Calculations on the (101) surface plane of Zn5Ag4Pd (P4/mmm) (9.1 Å thin film) with mTASK yield a density of states within about 0.2 eV of the Fermi level of 0.273 states/eV per atom. Calculations on the (101) surface plane of AlSb (P42/mnm) (11.3 Å thin film) with r2SCAN yield an ionization energy of 5.1 eV. As measured, AlSb (F-43m) has an ionisation energy of 5.2 eV. With optB86b-vdW, we obtain for the (001) surface plane of barite-type TlO4Cl (11.2 Å thin film) an electron affinity of 2.8 eV. With SCAN, we obtain for the (001) surface of PbTe2 (Pnnm) (4.7 Å film) a calculated band gap of 1.1 eV. Calculations on a neutral H interstitial in W3Mo5 (P4mm) (32-atom cell) with r2SCAN yield a largest shift of a host atom of 0.072 Å. Calculations on Sr2Zn3Al4Si (P-4m2) with vdW-DF3-opt1 yield a density of states within about 0.4 eV of the Fermi level of 0.324 states/eV per atom. Calculations on Sn4Au3 (C2/m) with HSE06 yield a calculated band gap of 0.0 eV. With r²SCAN+D3(BJ)-ATM, we obtain for Te substituting for I in H6AlO4I (C2/c) (site fraction 1/4) a net spin moment of the cell of 1 μB and a largest spin moment on one atom of 0.449 μB. With PBEsol, we obtain for a neutral Cu interstitial in SrGeF6 (R-3) (32-atom cell, from the pure elements) a formation energy of 3.0 eV. Calculations on the (100) surface plane of Ba2Ca2SbBiS (I4mm) (10.4 Å thin film) with HSE06 yield an electron affinity of 1.8 eV. Calculations on the (100) surface plane of VCoO4 (Cmcm) (8.1 Å thin film) with HISS yield a calculated band gap of 3.2 eV. Calculations on the (100) surface plane of BiSO (I4/mmm) (3.9 Å thin film) with r²SCAN+D3(BJ)-ATM yield a surface energy of 0.5 J/m². Calculations on Au substituting for Cu (site 2 of 3) in Cu5Mo (P4/mmm) (site fraction 1/45) with SG4 (remark: doubtful: it includes the strain energy of another functional's geometry) yield a substitution energy of -0.1 eV. With PBEsol, we obtain for Re substituting for Sc in rock-salt ScN (Fm-3m) (3.7% Re) a density of states within about 0.4 eV of the Fermi level of 0.128 states/eV per atom. Calculations on Ag substituting for Au in Zr2AuAl2 (C2/m) (1 in 6) with r2SCAN yield a substitution energy of 1.2 eV. With r2SCAN, we obtain for the (100) surface plane of CuAgSr (I-4m2) (6.4 Å thin film) a mean distance to the nearest neighbour of 2.713 Å, a distance between the film's outermost nuclei of 4.407 Å and a shortest distance between two atoms of 2.362 Å. With PBEsol, we obtain for Zr substituting for Sc (4-fold site) in AgSc5Se8 (I-4m2) (site fraction 1/10) a lattice constant a of 7.873 Å, a lattice constant c of 11.12 Å, a mean distance from the doped site to its 4 nearest neighbours of 2.548 Å and a change in volume per atom of 0.034 %. Calculations on a neutral S-site vacancy (3-fold site) in AlPS4 (C2/m) (48 atoms per supercell) with r²SCAN+rVV10 yield a calculated widest gap near the Fermi level of 2.067 eV and a calculated gap between filled and empty levels of 2.067 eV. With HSE06, we obtain for Ge substituting for Au in AuCuO2 (I4122) (site fraction 1/8) (remark: doubtful: a missing or small moment may come from starting with too little spin, or none) a density of states within about 0.4 eV of the Fermi level of 0.281 states/eV per atom. With PET-MAD-S 1.6 (machine-learned potential), we obtain for Na substituting for Au in A15 AuV3 (site fraction 1/8) a substitution energy of 4.2 eV. With r2SCAN, we obtain for a neutral Cu-site vacancy in Cu4La4O4SSe3 (P4mm) (32-atom supercell, elemental reference states) a formation energy of 0.2 eV. Calculations on SnPt2Sr5 (I4/mcm) with PET-OMat-S (machine-learned potential) yield a bulk modulus of 32 GPa. Calculations on the (11-20) surface plane of Al4Ni2IrRu (R-3m) (4.1 Å thin film) with r2SCAN yield a surface energy of 2.0 J/m². With PBEsol, we obtain for infinite-layer FeCaO2 (P4/mmm) a volume of 11 Å³ per atom. In the lab, FeCaO2 (P4/mmm) shows a volume of 12.69 Å³/atom (diffraction). Calculations on the (001) surface plane of Mo8WNb2 (C2/m) (6.8 Å thin film) with r²SCAN+rVV10 yield a density of states within about 0.2 eV of the Fermi level of 1.033 states/eV per atom. Calculations on the (110) surface plane of CuPt5 (P4/mmm) (5.8 Å thin film) with vdW-DF3-opt2 (remark: doubtful) yield a density of states within about 0.2 eV of the Fermi level of 1.597 states/eV per atom. With HSE06, we obtain for P substituting for S (5-fold site) in MgLiCsS2 (C2/m) (site fraction 1/12) (remark: doubtful: it includes the strain energy of another functional's geometry) a substitution energy of 3.3 eV. Calculations on the (10-10) surface plane of CeLi3Sb2 (P-3m1) (11.8 Å thin film) with PET-OMat-S (machine-learned potential) yield a surface energy of 0.8 J/m². Calculations on the (100) surface plane of Au4Pd3Y (I4/mmm) (6.1 Å thin film) with PBEsol yield a work function of 4.7 eV. Calculations on a neutral P vacancy in Ba4GeP (Fddd) (24-atom cell, from the pure elements) with SevenNet-l3i5 (machine-learned potential) yield a formation energy of 2.4 eV. Calculations on the (101) surface plane of AlFe5Si4 (P4/mmm) (10.8 Å thin film) with BEEF-vdW yield a work function of 4.7 eV. With r²SCAN+SOC, we obtain for Ga2RuHf6 (P-62m) a density of states within about 0.4 eV of the Fermi level of 0.901 states/eV per atom.